Computed values

CaBeSbH [P3m1, #156] | r2SCAN | Debye temperature ΘD from the average sound velocity 409.1 K
intermetallic V5CuFe4 [P4/mmm, #123] | SevenNet-l3i5 (machine-learned potential) (remark: doubtful: it relaxed to a cell whose proportions differ from the given one's by over 8%) | second-order elastic constant C44 45.46 GPa | Poisson's ratio (Voigt–Reuss–Hill average) 0.394 | polycrystalline longitudinal elastic wave velocity vl 5.445 km/s | S-wave velocity of the polycrystalline material 2.273 km/s | Debye temperature ΘD from the average sound velocity 332.5 K
B2S3 [P3121] | LDA (remark: without LO-TO splitting) | highest optical phonon frequency at Γ 981 1/cm
calcium cyanamide [P63/mmc, #194] | DD-PBE0 | computed band gap 5.9 eV
Mg7CuO8 (magnesium copper oxide) [R-3m, #166], at 5 GPa | MACE-MPA-0 (machine-learned potential) | atomic volume 9 Å³/atom
CrPtF6 [P-1], spins alternating (001) planes | PBEsol | highest spin magnetic moment among all atomic sites 2.391 μ_B
Cs2HfClBr5 [I4mm, #107] | OFR2 | E_form -2.0 eV atom⁻¹
MgAg4P2 (magnesium silver phosphide) [P42/mnm, #136] | r2SCAN | mass density 6.619 g cm⁻³ | average nearest-neighbor distance 2.501 angstrom | lattice parameter a 7.762 angstrom | c 4.312 angstrom | avg. NN distance at the Ag site (9 neighbors) 2.875 angstrom
Hf2FeSi [Amm2] | MACE-MPA-0 (machine-learned potential) | Debye temperature ΘD from the average sound velocity 316.0 K
Al5B2P2As5 [R3m, #160], +1% biaxial strain in the (0001) plane | r2SCAN | average electron effective mass 0.27 m_0
AsTe2 [P-3m1, #164] | OFR2 (remark: doubtful: the k-mesh, or the interpolation on it, may be too coarse) | N(E) within ~0.2 eV of EF 0.686 states/eV per atom | Fermi velocity averaged over the Fermi surface 9.040 10⁵ m/s
K5AgO2Po [P4/mmm, #123] | AM05 | average electron effective mass 0.43 m_0
barium hexafluorosilicate [R-3, #148] | optPBE-vdW (remark: doubtful) | hole eff. mass (directional harmonic avg.) 3.569 m_0
Ba3OS2 [P-3m1], P-3m1 order with 17% unlike pairs | r²SCAN+D3(BJ)-ATM | atomic volume 28 Å³/atom
NbSb (niobium antimonide) [P213, #198] | PET-OMat-S (machine-learned potential) | E_form -0.2 eV atom⁻¹
CsSrH3 (cesium strontium hydride) [Pm-3m, #221], +2% uniaxial strain along [001], other dimensions held | PBEsol | lowest optical phonon frequency at Γ (imaginary shown as negative) 60.08 1/cm | average ε∞ 3.412 | zero-frequency electronic refractive index (directional average) 1.847 | optical anisotropy Δn (ne − no) 0.002
NbSi2O6 [P-31m] | SCAN+rVV10 | atomic volume 9 Å³/atom
TaNbS2Te2 [P3m1, #156] | PBEsol+DMFT | maximum long-time d-shell magnetic moment in the paramagnetic phase 0.287 μ_B | highest instantaneous on-site magnetic moment of the d electrons 1.723 μ_B | m*/m_band 1.089
BaPbI [R-3m] | SevenNet-0+D3(BJ) (machine-learned potential) | isotropic shear modulus μ (Hill approximation) 7.28 GPa | aggregate Young's modulus Y (VRH) 18.93 GPa | second-order elastic constant C11 45.08 GPa | second-order elastic constant C12 26.79 GPa | second-order elastic constant C13 7.11 GPa | second-order elastic constant C33 11.76 GPa
In2CrO6 (indium chromium oxide) [I-42m, #121], on the lattice of In2MoO6 | LAK | computed lowest direct bandgap 2.252 eV
HfVSn3S10 (hafnium vanadium tin sulfide) [P3m1, #156] | HLE17 | highest spin magnetic moment among all atomic sites 2.046 μ_B
A15 Cr3Rh, +0.5% biaxial strain in the (001) plane | r2SCAN | mass density 8.816 g cm⁻³ | average nearest-neighbor distance 2.361 angstrom | shortest Rh–X distance (X in the first shell) 2.566 angstrom | maximum distance from Rh to its first-shell neighbors 2.578 angstrom | εzz (z normal to the (001) plane) -0.357 %
C10H8N2S2 [P21/c, #14], at 6 GPa | HSE06+D3 | atomic volume 9 Å³/atom [experimental value: C10H8N2S2 (P21/c) at ambient pressure: volume = 10.94 Å³/atom (153 K, diffraction)]
HfTi2Cr2N5 (hafnium titanium chromium nitride) [R3m, #160], +0.8% biaxial strain in the (0001) plane | r²SCAN+rVV10 | N(E) within ~0.2 eV of EF 0.260 states/eV per atom | spin polarisation in the vicinity of the Fermi level -13.44 % | highest spin magnetic moment among all atomic sites 2.525 μ_B
C28H24N2O4S4 [P-1, #2] | DD-r²SCANH | computed lowest direct bandgap 2.959 eV
carbon diselenide [Pnma, #62] | r²SCAN+D3(BJ) | average electron effective mass 1.27 m_0
Ta2RuAl3 [P63/mmc] | HSE06 | N(E) within ~0.4 eV of EF 0.468 states/eV per atom
InGaS3 (indium gallium sulfide) [P61, #169], -3% uniaxial strain along [0001] | PBEsol | average electron effective mass 0.21 m_0
Pb6SSeTe4 [Cm, #8], -2% biaxial strain in the (100) plane | PBE0 | computed lowest direct bandgap 1.497 eV
BaSi4O9 [P-6c2, #188] | GW (G0W0@PBEsol) | computed lowest direct bandgap 7.056 eV
Zr4CrN5 (zirconium chromium nitride) [R-3m, #166], +1.2% uniaxial strain along [0001] | PBEsol+DMFT | computed band gap 0.0 eV
Rb2SnSe2O8 [R-3m] | HSE06 | second-order elastic constant C33 64.16 GPa | second-order elastic constant C44 16.42 GPa | Poisson's ratio (Voigt–Reuss–Hill average) 0.298 | polycrystalline longitudinal elastic wave velocity vl 3.678 km/s | S-wave velocity of the polycrystalline material 1.974 km/s | Debye temperature ΘD from the average sound velocity 257.7 K